Task: estimate the PBEsol result for Sc2AsSe in P63/mmc (on the lattice of Sc2AsTe).
Answer: electronic DOS in a window of about ±0.2 eV centered on the Fermi energy 0.542 states/eV per atom

Task: estimate the PET-MAD-S 1.6+D3(BJ) (machine-learned potential) result for Rb2ZrCl6 in R-3 (+2.4% biaxial strain in the (11-20) plane).
Answer: total energy per atom referenced to zero strain 2.289 meV/atom and mean in-plane normal stress in the tension-positive convention 0.539 GPa

Q: What does HISS+SOC give for Y5Ta2O12 in C2/m (remark: doubtful: a missing or small moment may come from starting with too little spin, or none)?
A: The electronic DOS in a window of about ±0.4 eV centered on the Fermi energy is 0.055 states/eV per atom.

Q: What does HSE06 give for TeO2 in Fdd2 (at 10 GPa)?
A: The cell parameter a is 7.571 Å, the unit-cell parameter c is 4.140 Å, the D_calc is 6.619 g cm⁻³, the mean NN distance is 1.879 Å, the shortest O–X distance (X in the first shell) is 1.879 Å and the maximum first-shell bond length around oxygen is 2.083 Å.
Measurements on TeO2 (paratellurite, P41212) at ambient pressure find a density of 5.9 g/cm³ (single crystal, 293 K).

Q: What does PBEsol give for ZrSi2C3 in Imm2?
A: The formation enthalpy is -0.05 eV/atom.

Q: What does LDA give for AuGa in I41/amd?
A: The volume per atom is 16.5 Å³ per atom.
Experiment gives AuGa (Pnma) a volume of 17.14 Å³/atom (diffraction).

Task: estimate the PBEsol result for Cd4Se2STe in Pm.
Answer: volume per atom 28.6 Å³ per atom

Task: estimate the r2SCAN result for Li7Zn in Fm-3m.
Answer: formation enthalpy -0.02 eV/atom

Task: estimate the MACE-MPA-0 (machine-learned potential) result for YPt2Au3 in Imm2 (remark: without LO-TO splitting).
Answer: highest-frequency Γ mode without LO–TO splitting 217 cm⁻¹

Task: estimate the r2SCAN+SOC result for InAl2PAs2 in Immm.
Answer: electronic DOS in a window of about ±0.2 eV centered on the Fermi energy 0.345 states/eV per atom

Q: What does HSEsol give for Mn2BiSe in C2/m?
A: The calculated energy gap is 0.00 eV.

Task: estimate the r2SCAN result for BaSrAuGe in R3m (lattice fixed to that of BaSrCuGe).
Answer: electronic DOS in a window of about ±0.2 eV centered on the Fermi energy 0.630 states/eV per atom, Fermi-surface average of v_F 3.764 10⁵ m/s, orientationally averaged unscreened plasma frequency 2.995 eV, free-carrier plasma energy in the ab plane 3.506 eV, ħω_p,c 1.526 eV and orientation-averaged ρλ product 26.92 10⁻¹⁶ Ω m²

Q: What does PBEsol give for Ba2LaAuO6 in Fm-3m?
A: The K_0 is 133 GPa.

Q: What does LDA give for ordered AlP0.25As0.75 in Amm2?
A: The volume per atom is 21.7 Å³ per atom.

Task: estimate the PBEsol result for LiLaTe2 in R-3m.
Answer: formation enthalpy -1.34 eV/atom

Task: estimate the vdW-DF2 result for HfTiNi2W2 in Imm2.
Answer: electronic DOS in a window of about ±0.4 eV centered on the Fermi energy 1.198 states/eV per atom

Task: estimate the PBEsol+U result for aluminum arsenate in F-43m.
Answer: G_VRH 31.26 GPa, Hill Young's modulus E_H 85.42 GPa, elastic stiffness constant C11 128.4 GPa, elastic stiffness constant C12 95.81 GPa and elastic stiffness constant C44 48.26 GPa

Task: estimate the r2SCAN result for Ta4NiIr7 in C2/m (+2% biaxial strain in the (001) plane).
Answer: volume per atom 15.3 Å³ per atom

Task: estimate the r2SCAN result for pyrochlore Lu2V2O7 (under uniaxial strain of +1.2% in the [110] direction).
Answer: D_calc 7.688 g cm⁻³, mean NN distance 1.985 Å, shortest V–X distance (X in the first shell) 1.916 Å, maximum first-shell bond length around vanadium 1.949 Å and average lateral strain -0.376 %

Q: What does r2SCAN give for HgBeZn2S2Se2 in P2 (sheared by +4.5% between the [001] and [010] axes)?
A: The frequency of the lowest Γ-point optical mode (negative values denote imaginary frequencies) is 47.72 cm⁻¹.

Task: estimate the PBEsol result for TiNbSb in I4mm.
Answer: orientation-averaged ρλ product 14.60 10⁻¹⁶ Ω m², resistivity–mean free path product in the basal plane 16.31 10⁻¹⁶ Ω m², (ρλ)_c 12.07 10⁻¹⁶ Ω m², Poisson's ratio (Voigt–Reuss–Hill average) 0.269, speed of sound (longitudinal, polycrystalline) 5.696 km/s and aggregate shear-wave velocity V_S 3.204 km/s

Q: What does HSE06 give for ordered Mg0.25Zn0.75S in Pm?
A: The formation enthalpy is -1.12 eV/atom.

Q: What does r2SCAN give for Cd3SSe2 in P31m?
A: The formation enthalpy is -0.78 eV/atom.

Task: estimate the LDA result for LiInSSe in I212121 (+3% uniaxial strain along [100], other dimensions held).
Answer: calculated energy gap 1.69 eV

Task: estimate the GLLB-SC result for ordered GaP0.8Sb0.2 in Imm2 (under biaxial strain of +1% in the (100) plane).
Answer: calculated energy gap 0.97 eV

Task: estimate the BEEF-vdW result for two-layer pseudowollastonite (calcium metasilicate) in C2/c (under biaxial strain of +2% in the (001) plane).
Answer: calculated energy gap 5.03 eV

Task: estimate the r2SCAN+SOC result for ScWF6 in Fm-3m.
Answer: volume per atom 16.6 Å³ per atom

Q: What does EAM (force field) give for A15 Ta3Au (under biaxial strain of +1% in the (001) plane) (remark: without LO-TO splitting)?
A: The highest-frequency Γ mode without LO–TO splitting is 202 cm⁻¹.

Q: What does r2SCAN give for Cs2SrPb2Se4 in C2/m?
A: The volume per atom is 37.1 Å³ per atom.

Q: What does rMS-RPBEl give for GaSbOS2 in P4/nmm (remark: doubtful: it includes the strain energy of another functional's geometry)?
A: The formation enthalpy is -0.34 eV/atom.

Task: estimate the PBEsol result for Y2S2Te in P-3m1.
Answer: formation enthalpy -1.91 eV/atom

Q: What does PBEsol+D3(BJ) give for germanium carbide in P-6m2?
A: The volume per atom is 10.9 Å³ per atom.